First-principles data

Calculations on SrPtAs [P213, no. 198] with DFT-PBEsol yield a volume per atom of 23 Å³ per atom.

Calculations on Cs2CuInCl6 [R3m, no. 160] with rev-vdW-DF2 yield a volume per atom of 29 Å³ per atom.

When Li2Se (Fm-3m) is measured, the volume is 18.05 Å³/atom (diffraction). Calculations on antifluorite Li2Se with DFT-HSE06 yield a volume per atom of 18 Å³ per atom.

Calculations on TlC2O2 [C2/m, no. 12] with DFT-r2SCAN yield a volume per atom of 17 Å³ per atom.

With DFT-r2SCAN, we obtain for NaBaNiGe [Cmcm, no. 63] a volume per atom of 32 Å³ per atom.

With r²SCAN+rVV10, we obtain for La2IrAs [Fm-3m, no. 225] a volume per atom of 24 Å³ per atom.

Calculations on La10Dy2Al3Sn [Pm, no. 6] with DFT-r2SCAN yield a volume per atom of 31 Å³ per atom.

Calculations on Rb3Cu3Sb2 [R-3m, no. 166] (non-spin-polarized) with DFT-HSE06 yield a volume per atom of 32 Å³ per atom.

With DFT-r2SCAN, we obtain for Sr2PdH3 [Immm] a volume per atom of 17 Å³ per atom.

Calculations on AgErTe2 [P-421m] with r²SCAN+rVV10 yield a volume per atom of 29 Å³ per atom.

Calculations on Zn3O2Se [Cmc21, no. 36] with DFT-HSE06 yield a volume per atom of 15 Å³ per atom.

With DFT-r2SCAN, we obtain for Cs2ThO3 [P63/mcm, no. 193] a volume per atom of 23 Å³ per atom.

With DFT-r2SCAN, we obtain for Ti5Se4 [I4/m, no. 87] a volume per atom of 18 Å³ per atom.

Calculations on LuTaCN [P4/nmm, no. 129] with DFT (LDA) yield a volume per atom of 12 Å³ per atom.

With DFT-r2SCAN, we obtain for CaSmCoO4 [I4mm, no. 107] a volume per atom of 12 Å³ per atom.

With DFT-r2SCAN, we obtain for HfMoRh2Ge2 [P21/m] a volume per atom of 15 Å³ per atom.